When L12 Pt3Zn (Pm-3m, no. 221) (+3% [001] uniaxial strain, lateral dimensions fixed) is calculated with AM05 (remark: doubtful), the mean Fermi velocity ⟨v_F⟩ is 3.913 10⁵ m/s. We ran PBE on Mg2Cd3STe4 (Cm, no. 8) (-2.4% strain applied along the [010] axis) and found that its elastic strain energy is 2.564 meV atom⁻¹ and its σ_uniaxial (tensile > 0) is -0.993 GPa. We ran PET-OMat-S (machine-learned potential) on ordered CdS0.5Te0.5 (P3m1, no. 156) (+3% biaxial strain parallel to (0001), zero out-of-plane strain) and found that its elastic strain energy is 15.24 meV atom⁻¹ and its ⟨σ_∥⟩ (tension positive) is 2.449 GPa. When MnFeSe2 (P-4m2, no. 115) is calculated with rev-vdW-DF2, the enthalpy of formation is -0.29 eV/atom. We ran PBEsol on cubic perovskite KMgF3 and found that its bulk modulus B is 73 GPa. Experimentally, it has a bulk modulus of 75.6 GPa (cubic perovskite, 298 K, adiabatic, from single-crystal elastic constants, ultrasonic pulse). We ran PET-OMat-S+D3(BJ) (machine-learned potential) on SnGeSiN4 (Pm, no. 6) (+1% [100] uniaxial strain, lateral dimensions fixed) and found that its elastic strain energy is 0.670 meV atom⁻¹ and its σ_uniaxial (tensile > 0) is 1.665 GPa. When MgAg2SiS4 (Pmn21, no. 31) is calculated with PET-OMat-S (machine-learned potential), the V/N is 22.1 Å^3/atom. When Sn2TiSiO8 (I-4m2, no. 119) is calculated with revPBE, the m_h* (harmonic average over directions) is 4.097 m₀. We ran revPBE+D3(BJ) on CdZn4SSe4 (Imm2, no. 44) and found that its V/N is 22.8 Å^3/atom. We ran PBEsol on HfTi3O8 (Cm) (-1% biaxial strain in the (100) plane) and found that its calculated E_g^dir is 2.796 eV. We ran GFN1-xTB (tight binding) on WZ InAs (remark: without LO-TO splitting) and found that its top zone-centre optical mode is 232 cm-1. As measured, InAs (P63mc) has a highest zone-centre phonon of 217.2 cm⁻¹ (nanostructure, 78 K, Raman scattering). We ran PBEsol on Li2NbOsS6 (R-3, no. 148) (pressurized to 8 GPa) and found that its lattice parameter along the a axis is 5.882 Å, its cell length c is 15.51 Å, its crystallographic density D_x is 5.248 g/cm³, its mean nearest-neighbour distance is 2.309 Å, its shortest Nb nearest-neighbour distance is 2.382 Å and its maximum distance from Nb to its first-shell neighbors is 2.382 Å. When β-MnO2 (pressurized to 5 GPa) is calculated with optB86b-vdW, the largest on-site spin moment is 2.688 Bohr magnetons. When MnO2 (P42/mnm) at ambient pressure is measured, the ordered moment is 2.34 μB (for Mn). We ran PBE on TiSnS4 (Imma, no. 74) (+0.5% strain applied along the [010] axis) and found that its calculated bandgap energy is 0.00 eV. We ran r2SCAN on ordered Ge0.75Si0.25O2 (Cmmm, no. 65) and found that its V/N is 8.9 Å^3/atom. When anatase-type ZrO2 (I41/amd) (-0.5% uniaxial strain along [001]) is calculated with HSE06@PBE, the calculated bandgap energy is 5.86 eV. Experiment gives unstrained ZrO2 (phase not stated) a band gap of 6.0 eV (298 K). When SnHfO4 (Cmmm, no. 65) is calculated with PBEsol, the minimum optical phonon frequency ω_min at the Γ point (imaginary modes negative) is 119.2 cm-1. When Pd2Au (Immm) (+4.5% shear strain between [100] and [010]) is calculated with PET-MAD-S 1.6 (machine-learned potential), the minimum optical phonon frequency ω_min at the Γ point (imaginary modes negative) is 99.23 cm-1. We ran PBE on NbW (Cmmm, no. 65) (remark: without LO-TO splitting) and found that its top zone-centre optical mode is 225 cm-1. When ordered Ge0.25Si0.75 (Cm, no. 8) is calculated with GLLB-SC (remark: doubtful), the conduction-band effective mass is 0.28 m₀. When LaSn3 (Pm-3m) (on the lattice of LaPb3) is calculated with PBE+D3, the bulk modulus B is 40 GPa. Measurements on unstrained LaSn3 (Pm-3m) find a bulk modulus of 51.5 GPa (295 K, from elastic constants of the neutron phonon dispersion). We ran PET-MAD-S 1.6 (machine-learned potential) on MoAlN (P4/nmm, no. 129) and found that its minimum optical phonon frequency ω_min at the Γ point (imaginary modes negative) is 79.91 cm-1. We ran PBE on a freestanding sheet of GeSe2 (both in-plane lattice constants changed by +0.8%) and found that its work function is 5.70 eV. When anatase (TiO2) (-3% (100) biaxial strain) is calculated with SevenNet-l3i5 (machine-learned potential), the V/N is 11.3 Å^3/atom. Experimentally, unstrained TiO2 (I41/amd) has a volume of 11.37 Å³/atom (298 K, diffraction).